First-principles data

CdI2-type Te2Ti, +1.5% uniaxial deformation along [1-100], cell otherwise fixed; HSE06+D3(BJ); D(E) averaged from about 0.2 eV below to about 0.2 eV above E_F: 0.321 states/eV per atom; Fermi-surface average of v_F: 5.184 10⁵ m/s; energy difference ΔE with respect to the unstrained lattice: 1.891 meV atom⁻¹; uniaxial stress σ (positive in tension): 1.636 GPa
cubic Cr4HfNb in F-43m, under biaxial strain of +1.5% in the (110) plane; DFT (r2SCAN); D(E) averaged from about 0.2 eV below to about 0.2 eV above E_F: 0.571 states/eV per atom; energy difference ΔE with respect to the unstrained lattice: 6.487 meV atom⁻¹; average in-plane stress (tensile positive): 4.745 GPa
orthorhombic Al3AsNP in Imm2, -0.5% axial strain in the [010] direction; DFT-PBEsol; volume per atom: 17 A^3/atom
trigonal AlCNSi in P3m1, under biaxial strain of -2.4% in the (0001) plane; hybrid DFT (HSE06); theoretical band-gap energy: 4.2 eV
monoclinic Br2Cs4FH in P2/m; PBEsol+D3(BJ) (remark: doubtful: it includes the strain energy of another functional's geometry); heat of formation: -1.8 eV per atom
orthorhombic CdGeO4Sn in Pmc2_1; PBEsol+U; directionally averaged hole effective mass (harmonic mean): 0.804 mₑ
orthorhombic BNaO2 in Cmc2_1, -1.5% axial strain in the [010] direction; hybrid DFT (HSE06) (remark: without LO-TO splitting); highest-frequency Γ mode without LO–TO splitting: 1487 cm^-1
cubic Cu4PdSn in F-43m; DFT (r2SCAN); density: 9.731 g/cc; mean distance to the closest neighbouring atom: 2.571 Å; cell length a: 6.891 Å; mean bond length between the Pd site and its 16 nearest neighbours: 2.888 Å
rhombohedral AlGa3P2Sb2 in R3m; r2SCAN+SOC; volume per atom: 25 A^3/atom
rock-salt InSe in Fm-3m; hybrid DFT (HSE06) (remark: without LO-TO splitting); highest-frequency Γ mode without LO–TO splitting: 88 cm^-1; vs experimental value: InSe (gamma (layered), R3m): highest zone-centre phonon 227 cm⁻¹ (Raman)
rhombohedral Mg2S3TeZn2 in R3m; DFT-PBEsol; heat of formation: -0.9 eV per atom
full-Heusler Co2MnSb, external pressure of 6 GPa; hybrid DFT (HSE06); D(E) averaged from about 0.2 eV below to about 0.2 eV above E_F: 0.158 states/eV per atom; spin polarization near the Fermi level: 79.91 %; largest single-site spin moment (m_max): 3.828 Bohr magnetons
hexagonal CdGaSc in P-6m2; PET-OMat-S (machine-learned potential); volume per atom: 20 A^3/atom
tetragonal Ba2HfS4 in I4/mmm, under biaxial strain of -2.25% in the (001) plane; DFT (r2SCAN); ε_⊥ (normal to the (001) plane): 1.234 %
tetragonal HfSnTiW in P4mm; DFT (r2SCAN); volume per atom: 19 A^3/atom
2H-Se2W; HSE06+D3(BJ); theoretical band-gap energy: 1.5 eV; vs experimental value: band gap 1.3 eV (2H, time-resolved ARPES)
trigonal NaPSn in P3m1; RPA@r2SCAN; heat of formation: -0.4 eV per atom
Mo2Ag2Cu in I4mm, at 8 GPa; PET-OMat-S (machine-learned potential); volume per atom: 15 A^3/atom
Be4Se3O in P-43m, -2% uniaxial strain along [110]; DFT (r2SCAN); energy difference ΔE with respect to the unstrained lattice: 3.281 meV atom⁻¹; uniaxial stress σ (positive in tension): -3.793 GPa
monoclinic S5TeZn6 in Cm, -1% axial strain in the [010] direction; DFT-PBEsol (remark: without LO-TO splitting); highest-frequency Γ mode without LO–TO splitting: 337 cm^-1
trigonal Cl6MgScTl in P312; vdW-DF2; heat of formation: -2.1 eV per atom
B2AsP in Cm; DFT (r2SCAN); VRH shear modulus G: 155.4 GPa; E_VRH: 350.1 GPa; frequency of the highest optical mode at Γ in the computed cell: 775.1 cm^-1; formation energy referenced to the P63mc phases of BP and BAs: 16.25 meV atom⁻¹; VRH Poisson's ratio: 0.126; empirically estimated Vickers hardness: 23.46 GPa
Al7PAs6 in R3m; DFT (r2SCAN); directionally averaged hole effective mass (harmonic mean): 0.294 mₑ
orthorhombic Pb3Pt4SiTi4 in Pmm2; DFT-PBEsol; conduction-band effective mass: 1.45 mₑ
C2Cl4S2 in P21/c, at 1.5 GPa; DD-RSH-CAM; theoretical band-gap energy: 5.5 eV
C49 TiSi2 in Cmcm, +2% biaxial strain in the (100) plane; DFT (LDA); volume per atom: 14 A^3/atom; vs experimental value: unstrained TiSi2 (Fddd): volume 14.14 Å³/atom (diffraction)
cubic Mg4RbSr in F-43m; PET-OMAD-S (machine-learned potential); bulk modulus B: 19 GPa
monoclinic InO8Sc3Sr2 in Cm, under biaxial strain of +2.25% in the (100) plane; DFT-PBEsol; min. optical phonon freq. at Γ (imag. as negative): 76.92 cm^-1
rhombohedral GeHf2Pt2Sn in R3m; PET-MAD-S 1.6 (machine-learned potential); bulk modulus B: 141 GPa
monoclinic GaN5Sc4 in C2/m; hybrid DFT (HSE06); theoretical band-gap energy: 1.5 eV
GaTaO4 in Pnc2; DFT (r2SCAN); volume per atom: 11 A^3/atom
tetragonal AlZr2 in I4/mcm, +3% axial strain in the [100] direction; DFT-PBEsol; D(E) averaged from about 0.2 eV below to about 0.2 eV above E_F: 1.115 states/eV per atom; energy difference ΔE with respect to the unstrained lattice: 4.532 meV atom⁻¹; uniaxial stress σ (positive in tension): 2.576 GPa